[PBEsol] Ag2GeSeTe3Zn [#8]: volume = 28 Å³/atom
[N12] GePdTi [#189], ε_[11-20] = -0.5%, uniaxial: volume = 15 Å³/atom; vs lab value: unstrained GePdTi (P-62m): volume = 15.52 Å³/atom (293 K, diffraction)
[rigid-ion Morse (force field)] BaGe2O5 [#15]: volume = 13 Å³/atom
[r2SCAN+rVV10] ScNiCu [Cmcm]: volume = 14 Å³/atom
[LDA] B4GaP4Sb [#82]: volume = 14 Å³/atom
[LDA] AgAl3Zr4 [#47]: volume = 18 Å³/atom
[PBEsol+D3(BJ)] chalcopyrite AgAlS2, biaxially strained by +2.4% in the (001) plane: volume = 21 Å³/atom; vs lab value: unstrained AgAlS2 (I-42d): volume = 20.80 Å³/atom (diffraction)
[r2SCAN] Sr3Zn3BiAs2H3 [R3], at 2.5 GPa: volume = 19 Å³/atom
[r2SCAN] In4AlSb3P2 [Cm], -0.5% biaxial strain in the (001) plane: volume = 30 Å³/atom
[HSE06] Cs3Rb3Cl2Br4 [C2]: volume = 44 Å³/atom
[AM05] Ti3NbC3N [Amm2]: volume = 10 Å³/atom
[LDA] ordered Ge0.25Sn0.75 [#122]: volume = 30 Å³/atom
[HSE06] BaHf3O8Sr [#8]: volume = 16 Å³/atom
[rev-vdW-DF2] NbS2Te2W [#156]: volume = 23 Å³/atom
[WC] HgInPTe [R3m]: volume = 29 Å³/atom
[PBEsol] ordered PbZnSe1.5Te0.5 [#5]: volume = 30 Å³/atom